First-principles data

compound & symmetry & system & functional & remark & result & experimental value \\
\hline
orthorhombic Ca₂CuO₃ & Immm, no. 71 & - & r2SCAN meta-GGA & - & lattice constant a 3.248 Å; lattice constant b 3.784 Å; lattice constant c 12.10 Å; density 4.281 g/cm³; mean distance to the nearest neighbour 2.046 Å; shortest distance from Cu to its first shell of neighbours 1.892 Å & a = 3.259, b = 3.779, c = 12.239 Å (diffraction, on the paper's own axes), density 4.28 g/cm³ (single crystal, directly measured density) \\
orthorhombic ZrAl₂Si & Cmcm, no. 63 & - & r2SCAN meta-GGA & - & lattice constant a 3.796 Å; lattice constant b 9.454 Å; lattice constant c 7.420 Å; density 4.322 g/cm³; mean distance to the nearest neighbour 2.609 Å & - \\
LaIr2B2N & I4/mmm & +1.6% uniaxial strain along [001] & r2SCAN meta-GGA & - & lattice constant a 3.873 Å; lattice constant c 10.29 Å; density 12.02 g/cm³; mean distance to the nearest neighbour 1.942 Å; shortest distance from N to its first shell of neighbours 1.492 Å; longest distance from N to its first shell of neighbours 1.492 Å & - \\
monoclinic AgBiO₂ & C2/m, no. 12 & - & r2SCAN meta-GGA & - & lattice constant a 12.49 Å; lattice constant b 3.522 Å; lattice constant c 6.771 Å; density 7.845 g/cm³; mean distance to the nearest neighbour 2.077 Å; β of the conventional cell 97.27 ° & - \\
rhombohedral In₃Ga₂As₅ & R3m, no. 160 & ε_biax = +3% in the (0001) plane & r2SCAN meta-GGA & - & lattice constant a 4.322 Å; lattice constant c 50.76 Å; density 5.208 g/cm³; mean distance to the nearest neighbour 2.558 Å; shortest distance from As to its first shell of neighbours 2.454 Å; longest distance from As to its first shell of neighbours 2.650 Å & - \\
orthorhombic Hf₃TiN₄ & Pmmm, no. 47 & - & r2SCAN meta-GGA & - & lattice constant a 3.165 Å; lattice constant b 4.466 Å; lattice constant c 6.311 Å; density 11.90 g/cm³; mean distance to the nearest neighbour 2.217 Å & - \\
In5N2PAs2 & Cm & - & r2SCAN meta-GGA & - & lattice constant a 13.11 Å; lattice constant b 3.973 Å; lattice constant c 9.749 Å; density 5.927 g/cm³; mean distance to the nearest neighbour 2.340 Å; β of the conventional cell 120.2 ° & - \\
trigonal GaAl₂P₂As & P3m1, no. 156 & under 2 GPa & r2SCAN meta-GGA & - & lattice constant a 3.885 Å; lattice constant c 9.509 Å; density 3.482 g/cm³; mean distance to the nearest neighbour 2.362 Å; shortest distance from P to its first shell of neighbours 2.350 Å; longest distance from P to its first shell of neighbours 2.368 Å & - \\
tetragonal Ge₃Si & P-4m2, no. 115 & under 2 GPa & DFT (PBEsol) & - & lattice constant a 3.944 Å; lattice constant c 5.562 Å; density 4.720 g/cm³; mean distance to the nearest neighbour 2.404 Å; shortest distance from Ge to its first shell of neighbours 2.395 Å; longest distance from Ge to its first shell of neighbours 2.432 Å & - \\
tetragonal PbO₂ & I4₁/amd, no. 141 & - & r2SCAN meta-GGA & - & lattice constant a 4.227 Å; lattice constant c 10.75 Å; density 8.271 g/cm³; mean distance to the nearest neighbour 2.172 Å; mean distance from Pb to its 6 nearest neighbours 2.174 Å & PbO2 (P42/mnm): density 9.643 g/cm³ (293 K) \\
monoclinic Lu₂InSn₃O₆ & C2/m, no. 12 & - & r2SCAN meta-GGA & - & lattice constant a 5.773 Å; lattice constant b 9.993 Å; lattice constant c 7.061 Å; density 7.771 g/cm³; mean distance to the nearest neighbour 2.228 Å; β of the conventional cell 105.8 ° & - \\
rhombohedral AgNO₃ & R-3c, no. 167 & - & HSE06 hybrid DFT & - & lattice constant a 5.224 Å; lattice constant c 17.70 Å; density 4.045 g/cm³; mean distance to the nearest neighbour 1.498 Å & a = 5.203, c = 17.045 Å (calcite type (NaNO3 structure), hexagonal cell, 437 K); AgNO3 (orthorhombic, Pbca): density 4.35 g/cm³ \\
zinc-blende GaN & F-43m & +2.25% uniaxial strain along [111] & r2SCAN meta-GGA & - & lattice constant a 4.529 Å; density 5.988 g/cm³; mean distance to the nearest neighbour 1.956 Å; shortest distance from Ga to its first shell of neighbours 1.956 Å; longest distance from Ga to its first shell of neighbours 1.977 Å; mean transverse strain -0.367 % & unstrained GaN (cubic, F-43m): a = 4.5 Å; unstrained GaN (zincblende, F-43m): density 6.095 g/cm³ \\
TiRu2Ge & Fm-3m & - & r2SCAN meta-GGA & - & lattice constant a 6.039 Å; density 9.730 g/cm³; mean distance to the nearest neighbour 2.615 Å & a = 6.034 Å (polycrystal, 300 K, powder X-ray diffraction) \\
rhombohedral InFeB₂O₆ & R-3, no. 148 & - & HSE06 hybrid DFT & not the ground state & lattice constant a 4.728 Å; lattice constant c 15.05 Å; density 4.931 g/cm³; mean distance to the nearest neighbour 1.519 Å & - \\
TiTaV2Ge2 & P4mm & - & r2SCAN meta-GGA & - & lattice constant a 3.573 Å; lattice constant c 7.070 Å; density 8.755 g/cm³; mean distance to the nearest neighbour 2.575 Å & - \\
NiCuAl2 & Fm-3m & - & r2SCAN meta-GGA & - & lattice constant a 5.809 Å; density 5.970 g/cm³; mean distance to the nearest neighbour 2.515 Å & - \\
D022 TiAl₃ & - & - & r2SCAN meta-GGA & - & lattice constant a 3.821 Å; lattice constant c 8.562 Å; density 3.422 g/cm³; mean distance to the nearest neighbour 2.702 Å; shortest distance from Al to another atom 2.702 Å & a = 3.85 Å (tI8), density 3.36 g/cm³ \\
tetragonal GaAlN₂ & P4/nmm, no. 129 & under 2.5 GPa & r2SCAN meta-GGA & - & lattice constant a 2.912 Å; lattice constant c 8.261 Å; density 5.913 g/cm³; mean distance to the nearest neighbour 2.020 Å; shortest distance from Al to its first shell of neighbours 1.988 Å; longest distance from Al to its first shell of neighbours 2.059 Å & - \\
cubic Ba₂ScSnO₆ & Fm-3m, no. 225 & - & r2SCAN meta-GGA & - & lattice constant a 8.329 Å; density 6.143 g/cm³; mean distance to the nearest neighbour 2.244 Å & - \\
monoclinic BaCaAg₂Bi₂ & C2/m, no. 12 & - & DFT (PBEsol) & - & lattice constant a 8.442 Å; lattice constant b 4.876 Å; lattice constant c 8.306 Å; density 7.879 g/cm³; mean distance to the nearest neighbour 3.028 Å; mean distance from Ag to its 3 nearest neighbours 2.859 Å & - \\
orthorhombic SnSi₄C₂Ge₃ & Imm2, no. 44 & - & r2SCAN meta-GGA & - & lattice constant a 3.537 Å; lattice constant b 18.50 Å; lattice constant c 5.290 Å; density 4.539 g/cm³; mean distance to the nearest neighbour 2.093 Å & - \\
monoclinic In₄AlGaP₂As₄ & Cm, no. 8 & ε_biax = +0.75% in the (001) plane & HSE06 hybrid DFT & - & lattice constant a 21.86 Å; lattice constant b 4.201 Å; lattice constant c 7.200 Å; density 4.894 g/cm³; mean distance to the nearest neighbour 2.521 Å; shortest distance from As to its first shell of neighbours 2.460 Å & - \\
trigonal Ta₂Nb₂CN & P3m1, no. 156 & ε_biax = +2% in the (0001) plane & r2SCAN meta-GGA & - & lattice constant a 3.179 Å; lattice constant c 9.655 Å; density 11.28 g/cm³; mean distance to the nearest neighbour 2.193 Å; shortest distance from Ta to its first shell of neighbours 2.173 Å; longest distance from Ta to its first shell of neighbours 2.200 Å & - \\